1. rhombohedral NaMoCl$_{6}$ (No. 148), +3% uniaxial strain parallel to [0001]: DFT-PBEsol density of states within about 0.2 eV of the Fermi energy 0.688 states/eV per atom, spin polarization near the Fermi level 99.39 %, maximum atom-resolved spin moment 0.729 μB, strain energy 1.048 meV per atom, uniaxial stress σ (positive in tension) 0.433 GPa
2. TiV2C2 (Immm): DFT-r2SCAN density of states within about 0.2 eV of the Fermi energy 0.379 states/eV per atom
3. tetragonal SrZn$_{2}$SnSi (No. 107): LAK density of states within about 0.2 eV of the Fermi energy 0.182 states/eV per atom
4. BaPdP (P63/mmc): DFT-HSE06 density of states within about 0.2 eV of the Fermi energy 0.346 states/eV per atom, Hill shear modulus 29.10 GPa, Young's modulus (Voigt–Reuss–Hill average) 76.91 GPa, elastic modulus C$_{11}$ 121.6 GPa, elastic modulus C$_{12}$ 76.59 GPa, elastic modulus C$_{13}$ 36.28 GPa
5. Cu3InC (Pm-3m), on the lattice of Ni3InC: DFT-HSE06 density of states within about 0.2 eV of the Fermi energy 0.179 states/eV per atom
6. Sb3Se2 (I4/mmm): SCAN+rVV10 density of states within about 0.2 eV of the Fermi energy 0.498 states/eV per atom
7. cubic Co$_{2}$FeAl (No. 225), (001) plane strained biaxially by -1%: r²SCAN+rVV10 density of states within about 0.2 eV of the Fermi energy 0.257 states/eV per atom, mean magnitude of the group velocity on the Fermi surface 6.426 10⁵ m/s, spin polarization near the Fermi level 44.98 %, maximum atom-resolved spin moment 2.934 μB, strain energy 2.036 meV per atom, avg. in-plane stress (+ = tension) -3.081 GPa; vs measured: CoFe0.5Al0.5 (Pm-3m): ordered moment 2.68 μB (film, 10 nm, for Fe, 300 K, XMCD sum rules)
8. orthorhombic La$_{2}$NiZn (No. 38): MS0 density of states within about 0.2 eV of the Fermi energy 0.898 states/eV per atom, mean magnitude of the group velocity on the Fermi surface 2.497 10⁵ m/s
9. orthorhombic PdB (No. 63), lattice parameters set to NiB values: vdW-DF-cx density of states within about 0.2 eV of the Fermi energy 0.219 states/eV per atom, mean magnitude of the group velocity on the Fermi surface 6.800 10⁵ m/s
10. Ba2Cu (I4/mmm), on the lattice of Ba2Ag: r²SCAN+SOC density of states within about 0.2 eV of the Fermi energy 0.950 states/eV per atom, mean magnitude of the group velocity on the Fermi surface 3.756 10⁵ m/s
11. orthorhombic MgAu$_{3}$B (No. 38): TM density of states within about 0.2 eV of the Fermi energy 0.344 states/eV per atom
12. tetragonal PdPtNi$_{2}$ (No. 123), lattice parameters set to FePtNi$_{2}$ values: DFT-HSE06 density of states within about 0.2 eV of the Fermi energy 0.409 states/eV per atom, spin polarization near the Fermi level -34.31 %, maximum atom-resolved spin moment 1.187 μB